First-principles data

Calculations on ordered Mg0.25Cd0.5Zn0.25Se [P3m1] with LDA yield an average volume per atom of 25.7 Å³ per atom.
Calculations on WNi3Mg2 [P4/mmm] with r²SCAN yield an electronic density of states near the Fermi level (within about 0.4 eV) of 0.541 states/eV per atom and a frequency of the highest optical mode at Γ in the computed cell of 395.8 cm-1.
With HSE06+BSE, we obtain for BiGaO3 [Cm] a n(589 nm) with excitonic effects of 2.432.
With LDA, we obtain for D022-Mn3Ga [I4/mmm] (+2% uniaxial strain along [001]) a total magnetic moment per atom of 0.47 μB/atom. When unstrained Mn3Ga (D0_22, I4/mmm) is measured, the saturation moment per atom is 0.1 μB.
With revTPSS, we obtain for silver indium ditelluride [R3m] an average volume per atom of 33.9 Å³ per atom. In the lab, AgInTe2 (I-42d) shows a volume of 33.02 Å³/atom (diffraction).
Calculations on LuIrCoIn [F-43m] with GGA-PBEsol yield a formation energy of -0.36 eV atom⁻¹.
With HISS, we obtain for copper(I) tetracyanoborate [P-43m] a computed Eg^dir of 5.637 eV.
With DD-RSH-CAM, we obtain for BeZnO2 [I-42d] (+1.5% biaxial strain in the (100) plane) a computed VBM–CBM gap of 6.19 eV.
With r²SCAN, we obtain for YAu4In [Cmmm] an average volume per atom of 19.8 Å³ per atom.
With MGGAC, we obtain for SnSSe [I41md] (+1.5% uniaxial strain along [110], other dimensions held) a computed VBM–CBM gap of 1.54 eV. As measured, SnSSe (alloy, P-3m1) has a band gap of 1.59 eV (nanostructure, diffuse reflectance).
With GGA-PBEsol, we obtain for strontium monoxide [P63/mmc] (started as P63/mmc) a Voigt–Reuss–Hill shear modulus of 25.72 GPa, a Hill-averaged Young's modulus of 69.31 GPa, an energy relative to the rock-salt phase of 73.65 meV atom⁻¹ and a Voigt-Reuss-Hill Poisson ratio ν_VRH of 0.347. In experiments on SrO (Fm-3m), the shear modulus is 58.7 GPa and the Young's modulus is 142.3 GPa (300 K, Hill average of single-crystal elastic constants). In experiments on SrO (cubic, Fm-3m), the Poisson's ratio is 0.21 (293 K, polycrystal average from single-crystal data).
Calculations on KCl2F [P4/mmm] with GGA-PBEsol (remark: without LO-TO splitting) yield a highest optical phonon frequency at Γ of 450 cm-1.